{"compound": "rock-salt HfN", "space_group": "Fm-3m", "system": "C-on-N substitution (C_{N}), 1 out of 16", "method": "WC", "density of states within about 0.4 eV of the Fermi energy [states/eV per atom]": 0.289}
{"compound": "Si2SnGe", "space_group": "P-4m2", "method": "PBEsol", "volume [Å³/atom]": 24.0}
{"compound": "WRh3", "space_group": "P63/mmc", "system": "(0001) surface, 10.8 Å film", "method": "PBEsol", "work function Φ [eV]": 5.32}
{"compound": "Ta2AsP", "space_group": "Imm2", "system": "(010) facet, 5.1 Å slab", "method": "r2SCAN", "density of states within about 0.2 eV of the Fermi energy [states/eV per atom]": 0.746}
{"compound": "WMoTe4", "space_group": "Pmma", "system": "two-dimensional crystal, 1-layer", "method": "optB88-vdW", "remark": "doubtful: it includes the strain energy of another functional's geometry", "ΔEf [eV/atom]": 0.00}
{"compound": "L12 Pd3Fe", "method": "LDA", "density of states within about 0.2 eV of the Fermi energy [states/eV per atom]": 0.990, "mean Fermi velocity ⟨vF⟩ [10⁵ m/s]": 2.798, "near-EF spin polarization [%]": -46.85, "largest local magnetic moment (spin contribution) [Bohr magnetons]": 3.310, "experiment": "ordered moment = 2.73 μB (AuCu3 type, for Fe, literature value, atomic order possibly incomplete)"}
{"compound": "HfZr3O8", "space_group": "I-42m", "system": "neutral H in an interstitial position (H_{i}), 24-atom cell, chemical potentials of the pure elements", "method": "SevenNet-l3i5 (machine-learned potential)", "defect formation energy [eV]": 1.78}
{"compound": "LiAgH2F4", "space_group": "P2/m", "method": "PBEsol", "calculated bandgap [eV]": 2.41}
{"compound": "TiSnS4", "space_group": "C2/m", "method": "PBE+D3(BJ)", "ΔEf [eV/atom]": -0.91}
{"compound": "Ge6SiC", "space_group": "P3m1", "system": "Ga-on-Si substitution (Ga_{Si}), 1 out of 4", "method": "PET-OMat-S (machine-learned potential)", "substitution energy [eV]": 0.33}
{"compound": "Rb3As5O9", "space_group": "P31m", "method": "r2SCAN0+D4", "calculated largest gap near EF [eV]": 5.316, "calculated E_gap (HOMO-LUMO) [eV]": 5.316}
{"compound": "moganite (SiO2)", "space_group": "C2/c", "system": "(001) surface, 13.7 Å film", "method": "HSE06@PBE", "calculated direct gap Eg,dir [eV]": 4.033, "experiment": "bulk SiO2 (P42/mnm): optical gap = 8.75 eV (single crystal, 290 K, optical absorption threshold)"}